Simulation summary

Experiment gives TiAg2Cs2S4 (P42/mcm) a = 6.024, c = 13.566 Å (153 K, X-ray diffraction). PBE gives TiAg2Cs2S4 (No. 132) an a-axis length of 6.097 Å and a lattice constant c of 13.982 Å.
Experiment gives InP (F-43m) a zone-centre TO phonon of 307.2 cm⁻¹ (zincblende, 300 K, infrared reflection or Raman). rev-vdW-DF2 predicts that indium phosphide (InP) has a long-wavelength transverse optical (TO) phonon frequency of 290 cm-1.
In the lab, Al2O3 (R-3c) shows a band gap of 8.8 eV. HSE06 gives α-alumina a calculated direct band gap of 8.13 eV.
HSE06 predicts that hauerite (manganese disulfide) has an isotropic modulus of rigidity of 36.7 GPa, an aggregate Young's modulus of 92.8 GPa, an isotropic transverse contraction ratio of 0.266, a C11 of 118 GPa, a C12 of 40.2 GPa and a C13 of 40.2 GPa.
optB88-vdW gives Li6Rb5B11O22 (No. 5) an a-axis length of 11.641 Å, a b lattice parameter of 7.131 Å, a lattice constant c of 13.740 Å and a lattice angle β of 106.55 degrees.
When ZnErCsTe3 (Cmcm) is measured, the band gap is 2.12 eV (orthorhombic, approximate). rev-vdW-DF2 gives ZnErCsTe3 (No. 63) (remark: 4f levels left out) a calculated bandgap energy of 1.29 eV.
vdW-DF-cx predicts that OsNaO3 (No. 62) has an isotropic modulus of rigidity of 92.1 GPa, an aggregate Young's modulus of 231 GPa, an isotropic transverse contraction ratio of 0.256, a C11 of 280 GPa, a C12 of 69.7 GPa and a C13 of 144 GPa.
LDA gives celestine (SrSO4) (Pnma) an optical dielectric constant of 2.93.
Measurements on KNb3O8 (Cmcm) find a volume of 14.91 Å³/atom (diffraction). B3LYP predicts that KNb3O8 (Cmcm) has a volume per atom of 15.6 Å3/atom.
rev-vdW-DF2 gives tetragonal cesium superoxide (No. 139) a spin magnetic moment μ_S on the oxygen atom of 0.32 μ_B.
Experiment gives Mn3O4 (I41/amd) a highest zone-centre phonon of 660 cm⁻¹ (tetragonal spinel, single crystal, 300 K, Raman scattering). revTPSS predicts that Mn3O4 (I41/amd) (remark: without LO-TO splitting) has a top zone-centre optical mode of 602 cm-1.
LC-ωPBE predicts that Ba2GdInTe5 (Cmc21) (on the r2SCAN+rVV10 structure) has a calculated bandgap energy of 5.67 eV.
r²SCAN+D3 gives Lu5In3 (P63/mcm) a volume per atom of 26.4 Å3/atom.
optB88-vdW predicts that tricalcium tungstate (Ca3WO6) (No. 14) has a calculated direct band gap of 3.37 eV.
Experimentally, CsLu7S11 (Cmce) has a = 15.228, b = 13.357, c = 18.777 Å (293 K, diffraction, on the paper's own axes). vdW-DF3-opt2 predicts that CsLu7S11 (Cmce) has an a-axis length of 15.133 Å, a b lattice parameter of 13.291 Å and a lattice constant c of 18.684 Å.
Measurements on ThOTe (P4/nmm) find an optical gap of 1.45 eV (at an unstated temperature, by optical absorption, on a single crystal). HSE06 predicts that thorium oxytelluride (ThOTe) (No. 129) (remark: it relaxed far from the starting structure) has a calculated direct band gap of 1.37 eV.